When calcium metaniobate in No. 12 is calculated with r2SCAN meta-GGA, the lattice parameter a is 9.999 Å, the lattice parameter b is 3.816 Å, the c-axis lattice parameter is 7.241 Å, the D_calc is 4.299 g/cm³, the average nearest-neighbor distance ⟨d_NN⟩ is 1.915 Å and the conventional unit cell angle β is 115.9 °. Measurements on CaNb2O6 (orthorhombic, Pbcn) find a density of 4.7 g/cm³ (single crystal, directly measured, not X-ray, direct density measurement).

When ScAuSn in P-62m is calculated with r2SCAN meta-GGA, the lattice parameter a is 7.316 Å, the c-axis lattice parameter is 4.097 Å, the D_calc is 9.458 g/cm³, the average nearest-neighbor distance ⟨d_NN⟩ is 2.785 Å and the shortest distance between gold and a neighbouring atom is 2.702 Å.

We ran r2SCAN meta-GGA on Al2 Cu1 Ni5 in No. 139 and found that its lattice parameter a is 5.063 Å, its c-axis lattice parameter is 6.905 Å, its D_calc is 7.710 g/cm³ and its average nearest-neighbor distance ⟨d_NN⟩ is 2.487 Å.

When Al1 La1 Zn3 in No. 107 (+1.6% uniaxial deformation along [110]) is calculated with r2SCAN meta-GGA, the lattice parameter a is 4.370 Å, the c-axis lattice parameter is 10.39 Å, the D_calc is 6.059 g/cm³, the average nearest-neighbor distance ⟨d_NN⟩ is 2.687 Å, the minimum distance from Al to its nearest neighbors is 2.511 Å and the largest Al–ligand distance in the first coordination shell is 2.575 Å.

When Ba1 Se1 Sr3 Te3 in No. 38 ((010) plane strained biaxially by -1%) is calculated with HSE06 hybrid DFT, the lattice parameter a is 4.667 Å, the lattice parameter b is 13.45 Å, the c-axis lattice parameter is 9.351 Å, the D_calc is 4.878 g/cm³, the average nearest-neighbor distance ⟨d_NN⟩ is 3.271 Å and the minimum distance from Ba to its nearest neighbors is 3.286 Å.

We ran r2SCAN meta-GGA on As3 Pd4 Sr2 in No. 119 ((001) plane strained biaxially by +1%) and found that its lattice parameter a is 4.381 Å, its c-axis lattice parameter is 19.78 Å, its D_calc is 7.224 g/cm³, its average nearest-neighbor distance ⟨d_NN⟩ is 2.662 Å, its minimum distance from Sr to its nearest neighbors is 3.258 Å and its largest Sr–ligand distance in the first coordination shell is 3.458 Å.

When Al3 As1 Ga1 P3 in No. 156 is calculated with HSE06 hybrid DFT, the lattice parameter a is 3.893 Å, the c-axis lattice parameter is 12.80 Å, the D_calc is 3.148 g/cm³ and the average nearest-neighbor distance ⟨d_NN⟩ is 2.381 Å.

We ran DFT (PBEsol) on NpS in Fm-3m and found that its lattice parameter a is 5.395 Å, its D_calc is 11.38 g/cm³, its average nearest-neighbor distance ⟨d_NN⟩ is 2.698 Å, its minimum distance from S to its nearest neighbors is 2.698 Å and its largest S–ligand distance in the first coordination shell is 2.698 Å. Experimentally, it has a = 5.527 Å.

When C4H3BrN2 in No. 14 (at 1 gigapascals) is calculated with r2SCAN+D3(BJ), the lattice parameter a is 6.020 Å, the lattice parameter b is 12.28 Å, the c-axis lattice parameter is 6.814 Å, the D_calc is 2.330 g/cm³, the average nearest-neighbor distance ⟨d_NN⟩ is 1.244 Å and the minimum distance from H to its nearest neighbors is 1.084 Å. As measured, C4H3BrN2 (P21/c) has a = 6.137 Å (single crystal, 193 K, single-crystal X-ray diffraction, on the paper's own axes).

When PtSCl2 in P-1 (-2.4% biaxial strain in the (100) plane) is calculated with r2SCAN+rVV10, the lattice parameter a is 4.133 Å, the lattice parameter b is 6.355 Å, the c-axis lattice parameter is 7.311 Å, the D_calc is 5.533 g/cm³, the average nearest-neighbor distance ⟨d_NN⟩ is 2.193 Å and the minimum distance from Cl to its nearest neighbors is 2.074 Å.

When Al2 Co1 Fe4 in No. 166 (at 6 gigapascals) is calculated with DFT (PBEsol), the lattice parameter a is 3.922 Å, the c-axis lattice parameter is 17.12 Å, the D_calc is 7.345 g/cm³, the average nearest-neighbor distance ⟨d_NN⟩ is 2.369 Å, the minimum distance from Al to its nearest neighbors is 2.409 Å and the largest Al–ligand distance in the first coordination shell is 2.800 Å.

When Mn3 Rh1 Ti4 in No. 123 (-1.5% uniaxial deformation along [110]) is calculated with r2SCAN meta-GGA, the lattice parameter a is 2.976 Å, the c-axis lattice parameter is 12.06 Å, the D_calc is 7.136 g/cm³, the average nearest-neighbor distance ⟨d_NN⟩ is 2.540 Å, the minimum distance from Mn to its nearest neighbors is 2.503 Å and the largest Mn–ligand distance in the first coordination shell is 2.611 Å.

We ran DFT (PBEsol) on Cd3 Dy1 in No. 139 (-1.2% uniaxial deformation along [110]) and found that its lattice parameter a is 5.016 Å, its c-axis lattice parameter is 7.044 Å, its D_calc is 9.367 g/cm³, its average nearest-neighbor distance ⟨d_NN⟩ is 3.064 Å, its minimum distance from Dy to its nearest neighbors is 3.064 Å and its largest Dy–ligand distance in the first coordination shell is 3.064 Å.

We ran HSE06 hybrid DFT on Bi1 Cs1 H1 In1 in No. 156 and found that its lattice parameter a is 4.787 Å, its c-axis lattice parameter is 6.820 Å, its D_calc is 5.616 g/cm³, its average nearest-neighbor distance ⟨d_NN⟩ is 2.390 Å, its minimum distance from H to its nearest neighbors is 1.829 Å and its largest H–ligand distance in the first coordination shell is 1.829 Å.

We ran HSE06 hybrid DFT on Al2 Ge1 S1 in No. 122 (at 2 gigapascals) and found that its lattice parameter a is 5.512 Å, its c-axis lattice parameter is 11.22 Å, its D_calc is 3.092 g/cm³, its average nearest-neighbor distance ⟨d_NN⟩ is 2.399 Å, its minimum distance from S to its nearest neighbors is 2.397 Å and its largest S–ligand distance in the first coordination shell is 2.397 Å.

When NaBeAs in P4/nmm is calculated with HSE06 hybrid DFT, the lattice parameter a is 3.879 Å, the c-axis lattice parameter is 6.856 Å, the D_calc is 3.442 g/cm³ and the average nearest-neighbor distance ⟨d_NN⟩ is 2.548 Å. Measurements on NaBeAs (Ni2In type, P63/mmc) find a density of 3.16 g/cm³ (directly measured density).

When Pt5 Sb1 Sn1 in No. 123 is calculated with r2SCAN meta-GGA, the lattice parameter a is 4.009 Å, the c-axis lattice parameter is 7.682 Å, the D_calc is 16.36 g/cm³ and the average nearest-neighbor distance ⟨d_NN⟩ is 2.736 Å.

When O in P42/mnm (at 4 GPa) is calculated with r2SCAN+D3(BJ), the lattice parameter a is 4.082 Å, the c-axis lattice parameter is 3.081 Å and the D_calc is 2.070 g/cm³. Experimentally, O (solid) at ambient pressure has a density of 1.568 g/cm³ (0 K).

When Ti1 V2 W1 in No. 71 ((100) plane strained biaxially by -1%) is calculated with r2SCAN meta-GGA, the lattice parameter a is 3.127 Å, the lattice parameter b is 4.382 Å, the c-axis lattice parameter is 8.546 Å, the D_calc is 9.461 g/cm³, the average nearest-neighbor distance ⟨d_NN⟩ is 2.599 Å and the minimum distance from Ti to its nearest neighbors is 2.692 Å.

We ran r2SCAN meta-GGA on Hg2 Mg1 Te5 Zn2 in No. 160 and found that its lattice parameter a is 4.505 Å, its c-axis lattice parameter is 110.4 Å, its D_calc is 6.134 g/cm³ and its average nearest-neighbor distance ⟨d_NN⟩ is 2.722 Å.

When Al2 As3 In2 P1 in No. 35 ((001) plane strained biaxially by -1.5%) is calculated with HSE06 hybrid DFT, the lattice parameter a is 8.102 Å, the lattice parameter b is 8.127 Å, the c-axis lattice parameter is 5.929 Å, the D_calc is 4.588 g/cm³, the average nearest-neighbor distance ⟨d_NN⟩ is 2.457 Å and the minimum distance from In to its nearest neighbors is 2.551 Å.

We ran r2SCAN meta-GGA on In1 Ni6 Zn1 in No. 187 (ISPIN = 1) and found that its lattice parameter a is 5.164 Å, its c-axis lattice parameter is 4.116 Å, its D_calc is 9.298 g/cm³ and its average nearest-neighbor distance ⟨d_NN⟩ is 2.493 Å.

When Au8InSn2 in C2/m is calculated with DFT (PBEsol), the lattice parameter a is 15.09 Å, the lattice parameter b is 4.137 Å, the c-axis lattice parameter is 6.811 Å, the D_calc is 15.68 g/cm³, the average nearest-neighbor distance ⟨d_NN⟩ is 2.880 Å and the conventional unit cell angle β is 106.2 °.

When Cr3Pt7 in C2/m is calculated with r2SCAN meta-GGA, the lattice parameter a is 14.09 Å, the lattice parameter b is 3.917 Å, the c-axis lattice parameter is 5.480 Å, the D_calc is 17.08 g/cm³, the average nearest-neighbor distance ⟨d_NN⟩ is 2.687 Å and the conventional unit cell angle β is 101.9 °.